Simulation summary

GLLB-SC run on 3R-MoS2 [R3m], strained +1.5% in shear between [0001] and [11-20] finished: hole eff. mass (directional harmonic avg.) = 0.703 m0 [lab value: unstrained MoS2 (2H, P63/mmc): hole mass = 0.8 m_e (in the basal plane, 20 K, ARPES)]
PBE run on ZnPbSe2 [R-3m] finished: density ρ = 7.356 g cm⁻³, average nearest-neighbor distance = 2.822 Å, a-axis lattice constant = 4.067 Å, lattice parameter c = 20.35 Å, average nearest-neighbor distance at the 6-coordinate Se site = 2.906 Å
HSEsol run on ordered In0.5Ga0.5S, free-standing 2D crystal finished: calculated VBM–CBM gap = 2.6 eV
PBE run on ordered LiIn0.5Al0.5 [Fm-3m] finished: atomic volume = 18 Å³ per atom
LDA run on CrAgCs2Cl6 [P-3m1], uniaxial strain ε = +2% along [11-20] finished: atomic volume = 26 Å³ per atom
GLLB-SC run on HfSrO3 [Amm2] finished: electron band mass = 0.62 m0
PET-MAD-S 1.6 (machine-learned potential) run on ZnSnGe2N4 [Cm] (remark: without LO-TO splitting) finished: highest phonon wavenumber at q = 0 (without LO–TO splitting) = 839 cm⁻¹
PBEsol run on SnInPt [I-4m2] finished: density of electronic states g(E) within roughly 0.4 eV on either side of the Fermi level = 0.325 states/eV per atom, total energy with respect to the Pmmn-ordered phase = -9.234 meV/atom
PBE0 run on La2NiSnO6 [P21/c], spins ferromagnetic finished: net spin moment = 0.2 μ_B/atom
r2SCAN run on Ge2SbGaTe5 [P3m1] finished: density of electronic states g(E) within roughly 0.2 eV on either side of the Fermi level = 0.249 states/eV per atom
GFN1-xTB (tight binding) run on NbWS2Se2 [P3m1] finished: density of electronic states g(E) within roughly 0.2 eV on either side of the Fermi level = 0.770 states/eV per atom
MACE-MPA-0 (machine-learned potential) run on AlIn2As3 [Pm] (remark: without LO-TO splitting) finished: highest phonon wavenumber at q = 0 (without LO–TO splitting) = 326 cm⁻¹